Computed values

Within AFQMC on cohesion (with the RPA's size correction), trigonal SrAs2O6 in P-31m, no. 162 is found to have an atomisation energy per atom calculated with AFQMC of 4.70 eV per atom and a relative correlation contribution to the cohesive energy of 50 %.
Within DFT (r2SCAN), cubic LiSiB in F-43m, no. 216 is found to have a ρ of 2.45 g cm⁻³, a signed distance to the hull of all other phases (positive above) of 38 meV per atom and an atomisation energy per atom of 4.32 eV per atom.
Within revTPSS, cubic Pd-Al compound PdAl2 in Fm-3m, no. 225 is found to have a magnetic moment per atom of 0.00 μ_B/atom.
Within DFT (r2SCAN), tetragonal Fe-Pt compound Fe4Pt in I4/mmm, no. 139 is found to have a ρ of 10.96 g cm⁻³, a signed distance to the hull of all other phases (positive above) of 33 meV per atom, an atomisation energy per atom of 5.01 eV per atom and a Fermi-level density of states of 0.65 per eV per atom.
Within DFT (r2SCAN), cubic Ti-Tc-Fe compound Ti2TcFe in Fm-3m, no. 225 is found to have a shear modulus G of 78 GPa and a Young's modulus (Y) of 203 GPa.
Within r2SCAN+U, orthorhombic Rb2VOF5 in Imm2, no. 44 is found to have a volume per atom of 22.4 Å³/atom.
YSc(PO4)2 in I-4m2 was studied in hybrid DFT (HSE06), where its computed direct band gap equals 6.47 eV.
orthorhombic Y-Mg-Co compound Y12MgCo5 in Immm, no. 71 was studied in DFT (r2SCAN), where its volume per atom equals 25.3 Å³/atom.
orthorhombic Sc-Ni-Pd compound Sc6Ni2Pd in Immm, no. 71 (double counting: fixed, bands: r2scan, kelvin: 600) was studied in r2SCAN+DMFT at 600 K with a fixed double counting, paramagnetic, where its DMFT-calculated electronic gap of the paramagnet equals 0.0 eV and its mass enhancement m*/m from DFT+DMFT equals 1.02.
Within DFT (r2SCAN), rhombohedral SrSc2O (strontium scandium oxide) in R-3m, no. 166 is found to have a ρ of 3.74 g cm⁻³, a signed distance to the hull of all other phases (positive above) of 338 meV per atom, an atomisation energy per atom of 4.44 eV per atom and a Fermi-level density of states of 0.42 per eV per atom.
trigonal Mg3O2(OH)2 in P-3m1, no. 164 was studied in r2SCAN+rVV10, where its magnetic moment per atom equals 0.00 μ_B/atom.
zinc-blende CdSe was studied in r2SCAN+rVV10, under hydrostatic pressure, where its bulk modulus under hydrostatic pressure equals 54 GPa.
monoclinic Ba2CoGe2O7 in C2/c, no. 15 (double counting: following, bands: pbesol, kelvin: 300) was studied in PBEsol+DMFT at 300 K, paramagnetic, where its DMFT-calculated electronic gap of the paramagnet equals 3.4 eV, its largest screened local moment along one axis from paramagnetic DMFT equals 2.90 μB and its max. local √⟨m_z²⟩ (DMFT) equals 2.89 μB.
Within DFT (r2SCAN), Mn3Sn in Fm-3m is found to have a maximum on-site magnetic moment of 3.98 μB, a saturation magnetic polarisation Js of 0.60 T, a spin polarization ratio at the Fermi energy (absolute value) of 56 % and a min(E_non-FM) − EFM of -154 meV per magnetic atom. In experiments on Mn3Sn (P63/mmc), the ordered moment is 3 μB (for Mn, by neutron diffraction).
Within DFT (r2SCAN), chalcopyrite ZnSnAs2 in I-42d, no. 122 is found to have a ΔHf of -0.26 eV per atom. Measurements on it find a formation enthalpy of -58.6 kJ/mol.
A (1 1 1)-oriented surface of tetragonal Fe-Rh compound Fe13Rh3 in P4/mmm, no. 123 was studied in DFT (r2SCAN), where its surface energy per unit area equals 2.65 J/m^2.
SrPt2O6 in P-31m was studied in DFT (r2SCAN), where its magnetic moment per atom equals 0.00 μ_B/atom.
Sr2OTe in P4/nmm was studied in hybrid DFT (HSE06), where its computed energy gap equals 1.78 eV.
half-Heusler TiNiSn was studied in DFT (r2SCAN), where its shear modulus G equals 77 GPa and its Young's modulus (Y) equals 194 GPa. In the lab, it shows a shear modulus of 67.5 GPa (half-Heusler, isotropic polycrystal, printed as c44, RUS) and a Young's modulus of 171.6 GPa (half-Heusler, polycrystal, hot-pressed, RUS).
alpha-Mn3O4 was studied in DFT (r2SCAN), where its stabilisation energy of the lowest-energy order found (collinear or non-collinear) with respect to the candidate's own magnetic order equals 0.6 meV per magnetic atom, its angle between the nearest non-collinear spins equals 173 degrees, its magnetization allowing for noncollinear spins equals 0.00 T and its energy of the FM state above the lowest magnetic order (collinear or noncollinear) equals 85 meV per magnetic atom.
tetragonal MgIn2SnN4 (magnesium indium tin nitride) in I-42m, no. 121 was studied in DFT (r2SCAN), where its magnetic moment per atom equals 0.00 μ_B/atom.
Within DFT (r2SCAN), a (2 1 1)-oriented surface of Heusler Ni2MnSb is found to have a surface energy per unit area of 1.18 J/m^2.
Within r2SCAN+rVV10, a (1 0 0)-oriented surface of cubic AgPF6 in Fm-3m, no. 225 (remark: perhaps lowered by a distortion) is found to have a surface energy per unit area of 0.15 J/m^2.
Within hybrid DFT (HSE06), InGaAsP in R3m is found to have a computed direct band gap of 0.66 eV.
Within DFT (r2SCAN), triclinic NiV9O15 (nickel vanadium oxide) in P-1, no. 2 is found to have a shear modulus G of 77 GPa and a Young's modulus (Y) of 209 GPa.
Within DFT (r2SCAN), triclinic Fe-Al compound Fe7Al12 in P-1, no. 2 is found to have a magnetic moment per atom of 0.00 μ_B/atom.
Within r2SCAN+U, Rb2LiFeF6 in Fm-3m is found to have a magnetic moment per atom of 0.00 μ_B/atom.
chalcopyrite-type ZnGeP2 was studied in G0W0 from HSE06, where its smallest direct quasiparticle gap from G0W0 on top of HSE06 equals 2.24 eV and its minimum direct gap minus fundamental gap (G0W0 on HSE06) equals 0.10 eV. Measurements on ZnGeP2 (I-42d) find a smallest direct gap of 2.37 eV (chalcopyrite, 298 K).
MnAlB4 in P6/mmm was studied in DFT (r2SCAN), where its maximum on-site magnetic moment equals 3.38 μB, its saturation magnetic polarisation Js equals 0.00 T, its spin polarization ratio at the Fermi energy (absolute value) equals 0.00 % and its min(E_non-FM) − EFM equals -42 meV per magnetic atom.
monoclinic Cr2VTe4 (chromium vanadium telluride) in C2/m, no. 12 was studied in r2SCAN+rVV10, where its magnetic moment per atom equals 1.29 μ_B/atom.
orthorhombic BiInO4 (bismuth indium oxide) in Cmmm, no. 65 was studied in r2SCANh, where its volume per atom equals 13.2 Å³/atom.
CaZrAs2 in R-3m was studied in DFT (r2SCAN), where its volume per atom equals 23.1 Å³/atom.